{"formula": "fcc Ag", "case": "(110) surface plane, 10.0 Å thick", "xc": "DFT-PBE", "work function φ [eV]": 4.15, "measured": "work function = 4.5 eV (single crystal, (110) face)"}
{"formula": "ordered Hf0.25Ti0.75", "sg": "Imm2", "case": "(100) surface plane, 4.5 Å thick", "xc": "DFT-PBE", "work function φ [eV]": 2.69}
{"formula": "PtTe2", "sg": "P-3m1", "case": "(10-10) surface plane, 7.0 Å thick", "xc": "DFT-PBE", "work function φ [eV]": 4.37, "measured": "PtTe2 (1T, P-3m1): work function = 4.65 eV (single crystal, (001) face, ultraviolet photoelectron spectroscopy)"}
{"formula": "ordered PdGe0.5Si0.5", "sg": "Pmc2_1", "case": "(010) surface plane, 18.5 Å thick", "xc": "PBE+rVV10L", "work function φ [eV]": 4.36}
{"formula": "B2 CoFe", "sg": "Pm-3m", "case": "(110) surface plane, 9.9 Å thick", "xc": "DFT-PBEsol", "work function φ [eV]": 5.01}
{"formula": "K5Ba2Sb3", "case": "film, in (100) orientation,, ~9 Å thick, indexed on the ordered crystal's axes, outermost K replaced by Na", "xc": "DFT (LDA)", "work function φ [eV]": 2.23}
{"formula": "RuNi", "case": "film, in (100) orientation,, around 8 Å thick, {111} surface in the parent cubic setting, substitutional Rh on the outermost Ni sites", "xc": "DFT (LDA)", "work function φ [eV]": 5.63}
{"formula": "WTi3C4", "sg": "R-3m", "case": "(11-20) surface plane, 7.6 Å thick", "xc": "DFT-PBE", "work function φ [eV]": 3.70}
{"formula": "InSb", "case": "(100) film, about 12 Å thick, with N for the outermost Sb", "xc": "DFT (LDA)", "remark": "doubtful", "work function φ [eV]": 5.15}
{"formula": "HfTa2ZrNbC5", "sg": "Imm2", "case": "(010) surface plane, 9.0 Å thick", "xc": "DFT-PBEsol", "work function φ [eV]": 3.59}
{"formula": "Ti3Se4", "sg": "P6_3/m", "case": "(0001) surface plane, 8.9 Å thick", "xc": "DFT-PBEsol", "work function φ [eV]": 4.54}
{"formula": "YCuCoP2", "sg": "I-4m2", "case": "(100) surface plane, 7.7 Å thick", "xc": "DFT-PBE", "work function φ [eV]": 3.82}
{"formula": "rock-salt TaC", "sg": "Fm-3m", "case": "(110) surface plane, 9.4 Å thick", "xc": "DFT-PBEsol", "work function φ [eV]": 4.08, "measured": "TaC (Fm-3m): work function = 3.7 eV (in vacuum, approximate)"}
{"formula": "TiVO4", "sg": "P-42_1m", "case": "(100) surface plane, 9.1 Å thick", "xc": "DFT-PBEsol", "remark": "doubtful", "work function φ [eV]": 5.57}
{"formula": "LaTiGe2", "sg": "Cmcm", "case": "(001) surface, 6.2 Å film", "xc": "DFT-PBE", "work function φ [eV]": 3.29}
{"formula": "Ni2Cu3", "case": "film, in (001) orientation,, around 13 Å thick, {110} surface in the parent cubic setting, substitutional Pt on the outermost Ni sites", "xc": "DFT-PBEsol", "work function φ [eV]": 5.49}
{"formula": "TiPdSi2", "sg": "Pmc21", "case": "(010) surface, 14.3 Å film", "xc": "DFT-r2SCAN", "work function φ [eV]": 4.71}
{"formula": "TaWN2", "sg": "P-6m2", "case": "(11-20) surface plane, 4.3 Å thick", "xc": "DFT-PBE", "work function φ [eV]": 3.69}
{"formula": "C", "case": "substitutional phosphorus atom in a sheet, on 1 of 54 sublattice sites", "xc": "DFT (LDA)", "remark": "doubtful", "work function φ [eV]": 4.57}
{"formula": "FeAl", "sg": "Pm-3m", "case": "(110) surface plane, 8.3 Å thick", "xc": "DFT-PBEsol", "work function φ [eV]": 4.63}
{"formula": "PtNiSi2", "sg": "Pmc2_1", "case": "(010) surface plane, 11.5 Å thick", "xc": "DFT-PBE", "work function φ [eV]": 4.71}
{"formula": "CaC2", "sg": "Cmcm", "case": "(001) surface, 11.9 Å film", "xc": "DFT (LDA)", "work function φ [eV]": 2.80}
{"formula": "VTaO4", "sg": "Cmmm", "case": "(100) surface, 9.8 Å film", "xc": "DFT-PBEsol", "work function φ [eV]": 4.21}
{"formula": "CuSnO2", "sg": "P4mm", "case": "freestanding sheet, 4 monolayers", "xc": "r2SCAN+D3(BJ)", "remark": "doubtful", "work function φ [eV]": 5.24}
{"formula": "ZrTeSe", "case": "sheet", "xc": "DFT-PBEsol", "work function φ [eV]": 5.05}
{"formula": "Li2GaPTe", "case": "film, in (110) orientation,, ~10 Å thick, indexed on the ordered crystal's axes, outermost Li replaced by Ag", "xc": "revPBE", "work function φ [eV]": 4.56}
{"formula": "TiMo", "case": "(010) film, about 12 Å thick ({110} on the underlying cubic axes)", "xc": "optB88-vdW", "work function φ [eV]": 4.19}
{"formula": "ScGaAl2P4", "sg": "P4/mmm", "case": "(110) surface plane, 7.7 Å thick", "xc": "WC", "work function φ [eV]": 4.63}
{"formula": "MgCu2SnSe4", "sg": "C2/m", "case": "(100) surface, 19.0 Å film", "xc": "DFT-PBEsol", "work function φ [eV]": 5.43}
{"formula": "NbPS", "sg": "Immm", "case": "(001) surface, 6.0 Å film", "xc": "DFT-PBEsol", "work function φ [eV]": 5.01}
{"formula": "Pd", "case": "film, in (111) orientation,, thickness ≈ 9 Å", "xc": "DFT-PBE", "work function φ [eV]": 5.23}
{"formula": "CuO", "sg": "P4_2/mmc", "case": "(101) surface plane, 7.6 Å thick", "xc": "DFT-PBEsol", "work function φ [eV]": 5.40, "measured": "CuO (tenorite, C2/c): work function = 5.3 eV"}